Calculated properties

- orthorhombic MnVP2 (100) in Pmn2_1, thickness t = 9.2 Å: PBEsol (remark: doubtful) nearest-neighbor distance averaged over all atoms 2.257 angstrom, distance between the top and bottom atomic planes of the slab 7.829 angstrom, shortest interatomic contact 2.137 angstrom
- LiInSe2 in Pna21: PBE0@PBE theoretical direct band gap 3.118 eV; vs observed: band gap 2.86 eV (orthorhombic, direct)
- monoclinic ordered W0.4Mo0.6 (100) in C2/m, thickness t = 12.8 Å: PBEsol mean density of states in a window of roughly ±0.2 eV centred on EF 0.738 states/eV per atom
- C15 HfZn2: PBEsol a-axis length 7.224 angstrom; vs observed: a = 7.32 Å (diffraction)
- L11 NiCu in R-3m, (11-20) surface, 6.2 Å film: PBEsol nearest-neighbor distance averaged over all atoms 2.389 angstrom, distance between the top and bottom atomic planes of the slab 4.901 angstrom, shortest interatomic contact 2.331 angstrom
- monoclinic YIn2GaN4 (010) in Cm, thickness t = 8.9 Å: RPBE (remark: doubtful: it includes the strain energy of another functional's geometry) surface energy per unit area 0.94 J/m²
- alpha-ThSi2-type LaSi2, neutral Si vacancy defect, 30-atom cell, La-rich growth conditions: PBE (remark: doubtful: it includes the strain energy of another functional's geometry) defect formation energy -0.72 eV
- Zr5CN4 in C2/m: WC (remark: doubtful: it includes the strain energy of another functional's geometry) E_f -1.96 eV per atom
- trigonal PbSiC2 in P3m1, neutral C vacancy defect (site 4 of 6), 36-atom supercell, referenced to the pure elements: MACE-MPA-0 (machine-learned potential) defect formation energy 2.34 eV
- InGaNSb in P3m1, (11-20) surface, 7.7 Å film: MACE-MPA-0 (machine-learned potential) surface energy per unit area 0.23 J/m²
- diamond-cubic Ge, substitutional As, 1.85% As-doped: PBE a-axis length 5.784 angstrom, average distance from the impurity site to the 4 nearest atoms 2.554 angstrom, change in cell volume per atom 0.878 %
- rhombohedral ordered GaAs0.2Sb0.8 in R3m: PBE+D3 E_f -0.19 eV per atom
- γ-TiAl (110) in P4/mmm, thickness t = 12.0 Å: LDA mean density of states in a window of roughly ±0.2 eV centred on EF 0.857 states/eV per atom
- monoclinic Pt4Au in C2/m: PBEsol atomic volume 15.4 Å3/atom
- monoclinic PdSeS in P2_1/c, neutral antisite S on the Se sublattice, calculated in a cell of 24 atoms: rev-vdW-DF2 theoretical energy gap between occupied and unoccupied states 0.000 eV
- orthorhombic ordered GaP0.8Sb0.2 (100) in Imm2, thickness t = 4.0 Å: MACE-MPA-0 (machine-learned potential) surface energy per unit area 0.55 J/m²